formula, symmetry, system, measured, theory, remark, average volume per atom [Å3/atom]
SnK2GeCl6, Pm, (100) in-plane biaxial strain of +0.75%, -, LAK, -, 30.1
AsI3, R-3, +2% uniaxial strain along [1-100], unstrained AsI3 (R-3): volume = 40.19 Å³/atom (diffraction), PET-MAD-S 1.6+D3(BJ) (machine-learned potential), -, 38.6
Co2LiO4, P2/m, -, -, PBE, -, 9.5
GaAl6As6Sb, R3m, -, -, PBE, -, 24.5
Ni, Fm-3m, -, volume = 10.94 Å³/atom (diffraction), r²SCAN, -, 10.5
SnGe2SiO8, Immm, -, -, PBE, -, 10.1
SrMn2BiO6, I4mm, -3.6% uniaxial strain along [100], -, MACE-MPA-0 (machine-learned potential), -, 12.2
brunogeierite (GeFe2O4), -, (110) in-plane biaxial strain of +1.2%, unstrained GeFe2O4 (Fd-3m): volume = 10.63 Å³/atom (diffraction), MACE-MPA-0 (machine-learned potential), -, 11.4
In3P2As, P3m1, (0001) in-plane biaxial strain of +0.75%, -, SCAN, -, 26.7
MoHfO5, Pm, uniaxial [100] strain of +3%, -, PBE, -, 14.1
zinc-blende GaAs, F-43m, -, volume = 22.59 Å³/atom (diffraction), GFN1-xTB (tight binding), -, 24.1
AlTa, Pm-3m, -, -, PBE, -, 16.7
W3Ta, P2/m, -, -, EAM (force field), -, 16.3
HgClI, P-4m2, -, -, LDA, doubtful: it relaxed to a cell whose proportions differ from the given one's by over 8%, 30.8
BBiO4, I-4, -, -, AM05, -, 13.7
cubic Sc2O3, Ia-3, -, volume = 11.96 Å³/atom (diffraction), PET-OMAD-S (machine-learned potential), -, 11.7